Computed values

monoclinic Nb<sub>2</sub>VN<sub>3</sub> (Cm, monoclinic), uniaxial strain ε = +2.4% along [100]
functional: DFT (r2SCAN)
cell volume per atom: 10.1 Å³ per atom

Hf6Sn2As (P-62m)
functional: hybrid DFT (HSE06)
cell volume per atom: 21.0 Å³ per atom

hexagonal MnCoGe (P-62m, hexagonal)
functional: DFT (LDA)
DOS within ~0.2 eV of E<sub>F</sub>: 0.769 states/eV per atom
spin polarization near the Fermi level: -24.00 %
maximum atom-resolved spin moment: 2.889 Bohr magnetons
measured: MnCoGe (hexagonal Ni2In-type, P63/mmc): ordered moment = 2.4 μB (for Mn, NMR)

monoclinic ZrMoWO<sub>8</sub> (Cm, monoclinic)
functional: GW (G0W0@HSE06)
calculated direct gap E<sub>g</sub>,dir: 5.060 eV

orthorhombic Sr<sub>4</sub>TaVN<sub>2</sub>O<sub>6</sub> (Amm2, orthorhombic)
functional: hybrid DFT (HSE06)
strong optical absorption onset E<sub>onset</sub> at 10 μm⁻¹: 3.676 eV
589 nm reflectivity: 16.34 %
n at 589 nm: 2.357
optical constant k at λ = 589 nm: 0.000
n at 193 nm: 2.229
optical constant k at λ = 193 nm: 0.655

orthorhombic VW<sub>3</sub> (Immm, orthorhombic)
functional: DFT (LDA)
DOS within ~0.2 eV of E<sub>F</sub>: 0.410 states/eV per atom
Fermi-surface average of v<sub>F</sub>: 7.109 10⁵ m/s

tetragonal CrCu<sub>4</sub> (I4/m, tetragonal)
functional: DFT (PBEsol)
DOS within ~0.2 eV of E<sub>F</sub>: 0.586 states/eV per atom
spin polarization near the Fermi level: 38.67 %
maximum atom-resolved spin moment: 2.888 Bohr magnetons

monoclinic ordered Hf<sub>0.75</sub>Zr<sub>0.25</sub>PdGe (Pm, monoclinic), +1% (001) biaxial strain, out-of-plane dimension fixed
functional: hybrid DFT (HSE06)
strain energy E<sub>s</sub>: 3.845 meV atom⁻¹
average in-plane stress (σ<sub>xx</sub> + σ<sub>yy</sub>)/2 (tensile > 0): 3.562 GPa

orthorhombic In<sub>3</sub>Se (Imm2, orthorhombic), at the lattice parameters of In<sub>3</sub>Te
functional: DFT (r2SCAN)
⟨d<sub>NN</sub>⟩: 2.856 angstrom
average of the 10 shortest interatomic distances from the Se site: 3.507 angstrom

C11b niobium disilicide
functional: hybrid DFT (HSE06)
calculated band-gap energy: 0.00 eV
measured: NbSi2 (P6222): band gap = 0 eV (a metal, no gap)

rhombohedral Ta<sub>2</sub>Nb<sub>2</sub>VC<sub>5</sub> (R3m, rhombohedral)
functional: rMS-RPBEl
DOS within ~0.2 eV of E<sub>F</sub>: 0.378 states/eV per atom

trigonal ordered Mg<sub>0.125</sub>Cd<sub>0.875</sub>S<sub>0.625</sub>Se<sub>0.375</sub> (P3m1, trigonal)
functional: hybrid DFT (HSE06)
remark: doubtful: it includes the strain energy of another functional's geometry
formation energy from the elements: -0.83 eV atom⁻¹

SbBPAs (R3m)
functional: r2SCAN+rVV10
cell volume per atom: 18.6 Å³ per atom

CS14 (R-3m), at 2 GPa
functional: TASK
calculated band-gap energy: 3.10 eV

tetragonal CrSn<sub>2</sub>O<sub>6</sub> (P4<sub>2</sub>/mnm, tetragonal), uniaxial strain ε = -1.6% along [110]
functional: DFT (PBEsol)
589 nm reflectivity: 19.87 %
n at 589 nm: 2.500
optical constant k at λ = 589 nm: 0.480
n at 193 nm: 1.869
optical constant k at λ = 193 nm: 1.294

Sn3S4Se2, sheet
functional: DFT (PBEsol)
electron affinity (EA): 5.22 eV

monoclinic C<sub>4</sub>H<sub>12</sub>CuN<sub>2</sub>O<sub>4</sub> (P2<sub>1</sub>/c, monoclinic)
functional: mTASK
remark: doubtful: the result may have an error that comes from the set-up or the analysis
conduction-band effective mass: 7.26 m₀

monoclinic C<sub>6</sub>H<sub>5</sub>N<sub>3</sub>OS (P2<sub>1</sub>, monoclinic), under 6 GPa
functional: rVV10
cell volume per atom: 8.5 Å³ per atom

monoclinic C<sub>4</sub>H<sub>9</sub>N (P2<sub>1</sub>/c, monoclinic), +2.25% shear deformation between [100] and [010]
functional: rev-vdW-DF2
remark: doubtful: the cell may not be fully relaxed
conduction-band effective mass: 2.21 m₀

BaCo2As2 (I4/mmm)
functional: CHGNet 0.3.0 (machine-learned potential)
cell volume per atom: 19.9 Å³ per atom

trigonal Co<sub>3</sub>Ag<sub>6</sub>Sn<sub>2</sub>Bi (P3m1, trigonal)
functional: DFT (r2SCAN)
volumetric mass density: 9.885 g/cc
⟨d<sub>NN</sub>⟩: 2.696 angstrom
unit cell dimension a: 4.524 angstrom
unit cell dimension c: 12.04 angstrom
average distance from the Co site to its first coordination shell: 2.895 angstrom

hexagonal PtNi<sub>7</sub> (P-6m2, hexagonal)
functional: EAM (force field)
VRH shear modulus G: 72.75 GPa
E<sub>VRH</sub>: 193.1 GPa
C<sub>11</sub>: 314.9 GPa
C<sub>12</sub>: 163.8 GPa
C<sub>13</sub>: 110.1 GPa
C<sub>33</sub>: 288.9 GPa

Zn8SeTe7 (Pmm2)
functional: DFT (LDA)
harmonic average of the effective mass of holes over crystal directions: 0.205 m₀

orthorhombic IF<sub>5</sub> (iodine(V) fluoride) (Cmc2<sub>1</sub>, orthorhombic), under 4 GPa
functional: r2SCAN+D3(BJ)
calculated direct gap E<sub>g</sub>,dir: 4.931 eV